DFT results

Formula, Space group, System, Theory, Remark, Volume [Å³ per atom], expt.
KCuF2, R-3m, -, HSE06, -, 22, -
intermetallic Y₃AuZn₂, P-3m1, -, PET-OMAD-S (machine-learned potential), -, 22, -
LaCo5Al2, I4/mmm, -, HSE06, doubtful, 16, -
ZnO (zinc monoxide), I4/m, -, PBEsol, -, 14, "ZnO (P63mc): volume 11.90 Å³/atom (293 K, diffraction)"
Ca2Cd2SiGe, Imma, -, HSE06, -, 24, -
beryllium cadmium selenide (BeCdSe₂), I-42d, -, PBEsol, -, 22, -
silver titanium sulfide (Ag₄TiS₄), I-42m, -, PET-OMAD-S+D3(BJ) (machine-learned potential), -, 20, -
yttrium scandium aluminum nitride (Y₂Sc₂AlN₅), R3m, +1% uniaxial strain along [1-100], PET-OMAD-S+D3(BJ) (machine-learned potential), -, 12, -
Mg2La2Pd, I4/mmm, -, OFR2, -, 26, -
MgGa₂SiSb₄, I-42m, -, AM05, -, 30, -
Hg2SnSiSb4, I-4, -, SevenNet-0 (machine-learned potential), -, 34, -
Ti₂PdPtZn₂In₂, P-4m2, -, AM05, -, 16, -
niobium vanadium fluoride (NbVF₆), I4/mmm, +0.5% uniaxial strain along [110], r2SCAN, -, 16, -
CsRbK2ZnSb2, R3m, -, PBEsol+U, -, 46, -
Ca₄TaSbN₆, C2, -, r2SCAN, -, 16, -
V3B4, Immm, -2% uniaxial strain along [100], SOGGA11, -, 9, unstrained V3B4 (Immm): volume 8.52 Å³/atom (diffraction)
intermetallic Ta₄Cu₃, P6/mmm, -, LDA, -, 15, -
Al₄P₃Sb, Pmm2, -, r2SCAN, -, 22, -
cesium tin phosphide (Cs₂SnP₂), Ibam, -, r2SCAN+SOC, -, 38, -
scandium aluminum nitride (ScAlN₂), Pmmn, -, BLYP, -, 10, -
Cd₄Zn₃S₆Se, R3m, +1% biaxial strain in the (0001) plane, Stillinger-Weber (force field), -, 23, -
Cs2PdSe2, Immm, -, PBEsol, -, 31, -
Pd2PtAu, P4/mmm, -, PBEsol+SOC, -, 15, -
intermetallic Pd₂AuIn, P4/mmm, -, PBEsol, -, 16, -